{"compound": "hexagonal diamond silicon", "space_group": "P63/mmc", "system": "+1.5% shear strain between [1-100] and [11-20]", "method": "WC", "theoretical smallest direct gap [eV]": 0.866, "expt.": "unstrained Si (phase not stated): smallest direct gap 3.4 eV (4 K)"}
{"compound": "hieratite (potassium hexafluorosilicate)", "method": "r2SCAN", "theoretical smallest direct gap [eV]": 8.632, "expt.": "optical gap 9.6 eV (powder, 7.3 K, exciton peak in synchrotron VUV luminescence excitation spectrum)"}